Calculated properties

compound; symmetry; system; functional; remark; result; experimental value
(110) Zr4TiN5 surface; I4/m, #87; 10.0 Å film; r2SCAN; -; "mean distance to the nearest neighbour 2.156 Å; distance between the film's outermost nuclei 8.950 Å; shortest distance between two atoms 2.087 Å"; -
Ag2GeS2Se; Cmc2_1, #36; -; HSE06; -; formation energy -0.30 eV per atom; -
(100) CoSi surface; Pnma, #62; 5.3 Å film; r2SCAN; -; work function 4.94 eV; CoSi (P213): work function = 4.87 eV (polycrystal)
Y3Sc3In2N8; Pm; Ge substituting for In (site 1 of 2), 1 in 4; r2SCAN; -; "computed widest gap near the Fermi level 0.597 eV; computed gap between filled and empty levels 0.000 eV"; -
YGa4Al; Pmma, #51; -; OFR2; -; density of states within about 0.4 eV of the Fermi level 0.363 states/eV per atom; -
MoNCl3; P-1, #2; neutral Mo vacancy (site 2 of 2), 40-atom cell; HSE06; -; "computed widest gap near the Fermi level 1.740 eV; computed gap between filled and empty levels 1.740 eV"; -
CaZnO2; P3121; -; HSE06; -; volume 13.9 Å³ per atom; -
Cd2Hg2S3Te; Pm, #6; substitutional Cu impurity at the Hg site (next to 3 S and 1 Te), 1 in 8; r2SCAN; -; computed gap between filled and empty levels 0.000 eV; -
(11-20) SrGaSiH surface; P3m1, #156; 4.2 Å film; LDA; -; computed smallest direct gap 1.039 eV; -
HfPtPd2; P4/mmm, #123; substitutional Cu impurity at the Pd site, 25% Cu; r2SCAN; -; density of states within about 0.4 eV of the Fermi level 0.670 states/eV per atom; -
SrLa2Sn2; P4/mbm; -; LDA; -; density of states within about 0.2 eV of the Fermi level 0.770 states/eV per atom; -
Ba3SrRhAu; Pmm2, #25; -; HSE06; -; computed band gap 0.00 eV; -
(111) UN2 surface; Fm-3m, #225; 9.0 Å film; PBEsol; -; ionization potential 5.46 eV; -
FrRhF6; R-3; (11-20) surface, 12.0 Å film; HSE06; doubtful: the cell isn't fully relaxed; largest spin moment on one atom 1.187 μB; -
V5GaGe2; C2/c, #15; neutral Ge-on-Ga antisite defect, 32-atom cell; r2SCAN; -; density of states within about 0.4 eV of the Fermi level 0.754 states/eV per atom; -
Pd4AgAu3Zn2; Amm2, #38; -; r2SCAN; -; "density of states within about 0.4 eV of the Fermi level 0.255 states/eV per atom; shear modulus (Hill average) 43.16 GPa; Young's modulus (Hill average) 118.4 GPa; energy of mixing from Pd2Au2Zn and Pd2Ag2Zn in the I4/mmm structure -13.73 meV/atom; Poisson's ratio (Hill average) 0.371; longitudinal speed of sound in a polycrystal 3.960 km/s"; -
Hf3Zr2N4; C2/m, #12; substitutional C impurity at the N site (next to 5 Hf and 1 Zr), 25% C; HSE06; -; density of states within about 0.4 eV of the Fermi level 0.307 states/eV per atom; -
Sc3HfPd4; R-3m; -; SevenNet-0 (machine-learned potential); without LO-TO splitting; highest zone-center phonon frequency 155 cm⁻¹; -
ZrPd6Zn; P4/mmm, #123; -; r2SCAN; -; "lattice constant a 5.611 Å; lattice constant c 3.891 Å"; -
MgZn3S4; P3m1, #156; -; HSE06; -; "computed widest gap near the Fermi level 3.442 eV; computed gap between filled and empty levels 3.442 eV"; Zn0.75Mg0.25S (alloy, P63mc): band gap = 3.95 eV (film, 300 K, optical transmission)
MgSnP; -; (10-11)-oriented slab, about 8 Å thick (on the ordered crystal's own axes), with Pb for the outermost Sn; HSEsol; -; work function 4.08 eV; -
CrNi5; P4/mmm; (110) surface, 3.5 Å film; PBEsol; -; work function 5.01 eV; -
Ba2F2BrI; P4mm, #99; neutral Ba vacancy (site 1 of 2), 24-atom cell; r2SCAN+rVV10; -; "net spin moment of the cell 2 μB; largest spin moment on one atom 1.043 μB"; -
CaZnSi; P63/mmc; neutral Si vacancy, 54-atom cell, from the pure elements; r2SCAN; -; formation energy 2.47 eV; -
TaSe2; Cmce, #64; free-standing 2D crystal, 1 layer; HSEsol+SOC; -; density of states within about 0.2 eV of the Fermi level 0.488 states/eV per atom; -
SrScP; P4/nmm, #129; substitutional S impurity at the P site, 1 in 8; PBEsol; -; substitution energy -0.70 eV; -
RhPt5; P4/mmm, #123; substitutional Pd impurity at the Pt site (site 3 of 3), 1 in 45; r2SCAN; -; density of states within about 0.4 eV of the Fermi level 1.469 states/eV per atom; -
Sn2Ge2STe3; Cm, #8; -; revPBE0; doubtful; computed band gap 1.07 eV; -
BeCu2SiTe4; I-42m; Mn substituting for Cu, 1 in 8; HISS; doubtful: the moment doesn't fit the electron count, so bands are partly filled on this k-mesh; "computed widest gap near the Fermi level 0.928 eV; computed gap between filled and empty levels 0.000 eV; net spin moment of the cell 4.5 μB; largest spin moment on one atom 4.600 μB"; -
K2PbHfSe4; P2/m, #10; neutral Pb vacancy, 32-atom cell, from the pure elements; WC; doubtful: it includes the strain energy of another functional's geometry; formation energy 2.90 eV; -
LiScRhSb; F-43m, #216; substitutional Ni impurity at the Rh site, 1 in 8; r2SCAN; -; "lattice constant a 6.399 Å; mean distance from the doped site to its 8 nearest neighbours 2.737 Å; change in volume per atom -0.361 %"; -
La2CoAuC; P4/mmm, #123; -; LDA; -; density of states within about 0.4 eV of the Fermi level 0.641 states/eV per atom; -